DFT-r2SCAN gives Zr$_2$Nb$_4$Fe$_7$ [R-3m] an atomic volume of 15.1 Å^3/atom. r²SCAN+U+rVV10 predicts that NiCo$_2$SnO$_6$ [R3] has an atomic volume of 9.8 Å^3/atom. r²SCAN+rVV10 predicts that Ge$_2$SiP$_4$ [I-4] has an atomic volume of 19.8 Å^3/atom. r²SCAN+rVV10 gives TlAs [F-43m] an atomic volume of 30.2 Å^3/atom. DFT-r2SCAN gives CrB$_2$ [P6$_3$/mmc] an atomic volume of 8.0 Å^3/atom. When CrB2 (P6/mmm) is measured, the volume is 7.82 Å³/atom (diffraction). r²SCAN+U predicts that LiCoMnO$_4$ [P4$_1$22] has an atomic volume of 9.3 Å^3/atom. r²SCAN+rVV10 predicts that ZnSnP$_2$ [P-4m2] has an atomic volume of 22.3 Å^3/atom. r²SCAN+rVV10 predicts that Ge$_2$SiS$_6$ [Ibam] has an atomic volume of 25.3 Å^3/atom.